Calculated properties

| formula | space group | system | measured | method | calculated smallest direct gap [eV] |
|---|---|---|---|---|---|
| Li2TaNbO6 | R-3 | +2.4% biaxial strain in the (0001) plane, other dimensions held | - | PBEsol0 | 5.002 |
| WSSe | P-6m2 | on the lattice of ReSSe | WSSe (alloy, P63/mmc): optical gap 1.77 eV (1 layer, micro-photoluminescence peak) | r²SCAN+D3(BJ) | 0.735 |
| La2Y2Lu2O9 | No. 156 | +2.4% [0001] uniaxial strain, lateral dimensions fixed | - | WC | 3.642 |
| HfSiC2 | P3m1 | - | - | HSE06@PBE | 2.104 |
| HfTi3O8 | C2/m | +2% biaxial strain in the (100) plane, other dimensions held | - | DFT-PBE | 1.853 |
| ZrSn3S8 | No. 166 | +1.6% [0001] uniaxial strain, lateral dimensions fixed | - | WC | 0.531 |
| SrCaTiSnO6 | No. 47 | - | - | DFT-r2SCAN | 3.467 |
| double perovskite Ba2MgWO6 | No. 225 | under uniaxial strain of -1.5% in the [001] direction | - | DFT-PBE | 2.907 |
| Al2PAs | R3m | - | - | LAK | 2.988 |
| Sc6GaN7 | No. 166 | same cell size and shape as Sc6InN7 | - | DFT-PBEsol | 1.138 |
| β-K2Hg3Ge2S8 | - | under uniaxial strain of +1.5% in the [100] direction | - | HSE06@PBE | 3.034 |
| Ca2AlAsO6 | Fm-3m | at 6 GPa | - | MS2 | 2.902 |
| zincblende CdSe | No. 216 | - | band gap 1.7 eV (sphalerite, 300 K, direct) | HSE06@PBE | 1.256 |
| ScInN2 | No. 166 | biaxial ε_∥ = -1.6%, (0001) plane | - | HSEsol | 3.858 |
| BaSrHfPbO6 | No. 47 | same cell size and shape as BaSrHfTiO6 | - | DFT-HSE06 | 4.386 |
| MgBi2TiO6 | R-3 | +0.5% biaxial strain in the (0001) plane | - | DFT-PBEsol | 2.438 |
| MgZnO2 | P4mm | +1.5% uniaxial strain along [001], other dimensions held | MgZnO2 (alloy, P63mc): band gap 4.5 eV (film) | HSE06@PBE | 4.454 |
| Sn3HfF10 | No. 47 | P = 6 GPa | - | DFT-PBE | 2.341 |
| MgCdTe2 | P3m1 | +1.5% uniaxial strain along [11-20] | - | PBE0@PBE | 2.865 |
| h-BN | P63/mmc | +1% biaxial strain in the (0001) plane | BN (hexagonal (layered), P63/mmc): smallest direct gap 6.42 eV (film, 300 K, photocurrent excitation spectroscopy) | DFT-r2SCAN | 4.048 |
| half-Heusler ZrCoSb | F-43m | - | - | DFT-PBEsol | 1.761 |
| K2Na2OI2 | I4/mmm | at 4 GPa | - | HSE06@PBE | 3.195 |
| Na3YBr6 | No. 225 | - | - | HSE06@PBE | 4.153 |
| M-type LuTaO4 | - | - | - | DFT-PBE | 4.204 |